{"formula": "V5MnO9F3", "sg": "Amm2", "xc": "PBE+U", "max. atomic spin moment ms [Bohr magnetons]": 4.520}
{"formula": "olivine LiFePO4", "case": "(001)-plane biaxial strain: -2%", "xc": "r²SCAN", "remark": "not the ground state", "max. atomic spin moment ms [Bohr magnetons]": 3.655, "experiment": "unstrained LiFePO4 (Pnma): ordered moment 4.09 μB (for Fe)"}